We ran PET-OMAD-S (machine-learned potential) on hexagonal HfMoN$_{2}$ (space group P$\bar{6}$m2) and found that its elastic modulus C$_{44}$ is 131.5 GPa, its Voigt-Reuss-Hill Poisson ratio ν$_{VRH}$ is 0.308, its v$_{L}$ (polycrystal) is 6.153 km s⁻¹, its aggregate shear-wave velocity V$_{S}$ is 3.239 km s⁻¹ and its Debye temperature from elastic constants is 492.0 K.
We ran GGA-PBEsol on layered LCO and found that its elastic modulus C$_{44}$ is 62.75 GPa, its Voigt-Reuss-Hill Poisson ratio ν$_{VRH}$ is 0.259, its v$_{L}$ (polycrystal) is 7.413 km s⁻¹, its aggregate shear-wave velocity V$_{S}$ is 4.226 km s⁻¹ and its Debye temperature from elastic constants is 702.3 K. Experimentally, it has a Poisson's ratio of 0.24 (pulse-echo ultrasound), a longitudinal speed of sound of 6.96 km/s (roughly, at 95% of full density, by pulse-echo ultrasound, on a textured polycrystal) and a transverse speed of sound of 4.09 km/s (roughly, at 95% of full density, by pulse-echo ultrasound, on a textured polycrystal).